{"formula": "α-Sr2CrO4", "case": "(001) surface, 12.5 Å thick", "xc": "PBE", "workfunction [eV]": 2.18}
{"formula": "cadmium(II) selenide", "sg": "Fm-3m, no. 225", "case": "(110) surface, 12.0 Å thick", "xc": "PBEsol", "workfunction [eV]": 5.03}
{"formula": "IrCoGeSi", "sg": "P21", "case": "(001) surface, 14.1 Å film", "xc": "PBEsol", "workfunction [eV]": 4.98}
{"formula": "elemental iron", "case": "film with its surfaces parallel to the (111) planes, thickness t ≈ 8 Å", "xc": "PBE", "remark": "doubtful", "workfunction [eV]": 5.12}
{"formula": "η-AuSn4", "sg": "Ccce", "case": "(001) surface, 13.0 Å film", "xc": "r2SCAN", "workfunction [eV]": 4.26}
{"formula": "C40 chromium disilicide", "case": "(0001) surface, 8.4 Å thick", "xc": "PBEsol", "workfunction [eV]": 4.32, "observed": "CrSi2 (P6222): work function 3.7 eV"}
{"formula": "TaWGe2Si2", "case": "film with its surfaces parallel to the (100) planes, approximately 8 Å thick, indexed in the ordered unit cell, with Pt on the outermost Ge sites", "xc": "r²SCAN+SOC", "workfunction [eV]": 4.83}
{"formula": "SrHf5", "sg": "P2/m, no. 10", "case": "(110) surface, 5.6 Å thick", "xc": "PBEsol", "workfunction [eV]": 2.68}
{"formula": "carborundum", "sg": "Pmma, no. 51", "case": "(100) surface, 7.5 Å thick", "xc": "r2SCAN", "workfunction [eV]": 4.67, "observed": "SiC (hexagonal (listed as wurtzite), P63mc): work function 4.4 eV"}
{"formula": "TiMo", "sg": "Cmmm", "case": "(010) surface, 11.7 Å film", "xc": "PBE", "workfunction [eV]": 4.57}
{"formula": "ZrVC2", "sg": "R-3m, no. 166", "case": "(10-10) surface, 4.5 Å thick", "xc": "PBEsol", "workfunction [eV]": 3.82}
{"formula": "WMo", "sg": "Imma, no. 74", "case": "(001) surface, 4.5 Å thick", "xc": "PBEsol", "workfunction [eV]": 4.63}
{"formula": "RuPt4", "sg": "Immm, no. 71", "case": "(001) surface, 20.7 Å thick", "xc": "PBEsol", "workfunction [eV]": 5.06}
{"formula": "ZrSn2S6", "case": "P dopant on a S site (next to 1 Sn and 2 Zr) in a sheet, doped with 8.33% phosphorus", "xc": "PBEsol", "remark": "doubtful", "workfunction [eV]": 6.19}
{"formula": "rock-salt scandium(III) nitride", "sg": "Fm-3m, no. 225", "case": "(001) surface, 11.3 Å thick", "xc": "LDA", "workfunction [eV]": 3.80}
{"formula": "BaAlSi", "sg": "P-6m2, no. 187", "case": "(11-20) surface, 10.7 Å thick", "xc": "PBEsol", "workfunction [eV]": 3.27}
{"formula": "CoNiSi2", "sg": "Pmn2_1, no. 31", "case": "(100) surface, 9.5 Å thick", "xc": "vdW-DF-C09", "workfunction [eV]": 4.60}
{"formula": "RuCoSi2", "case": "(100) film, about 9 Å thick", "xc": "LDA", "remark": "doubtful", "workfunction [eV]": 4.69}
{"formula": "TiNiSi2", "sg": "Pmn2_1, no. 31", "case": "(100) surface, 3.8 Å thick", "xc": "LDA", "workfunction [eV]": 4.74}
{"formula": "1T-tantalum disulphide", "case": "2D sheet, 2-layer-thick film", "xc": "LDA", "workfunction [eV]": 5.36, "observed": "TaS2 (P-3m1): work function 5.2 eV"}
{"formula": "W3Mo2Si10", "sg": "Fmmm, no. 69", "case": "(001) surface, 11.3 Å thick", "xc": "r2SCAN", "workfunction [eV]": 4.15}
{"formula": "L10 NiFe", "sg": "P4/mmm, no. 123", "case": "(110) surface, 5.3 Å thick", "xc": "PBEsol", "workfunction [eV]": 4.76}
{"formula": "NiCu4", "sg": "R-3m, no. 166", "case": "(10-11) surface, 6.5 Å thick", "xc": "PBE", "workfunction [eV]": 4.63}
{"formula": "NbTiGe2", "sg": "Cmmm, no. 65", "case": "(010) surface, 9.5 Å thick", "xc": "r2SCAN", "workfunction [eV]": 3.77}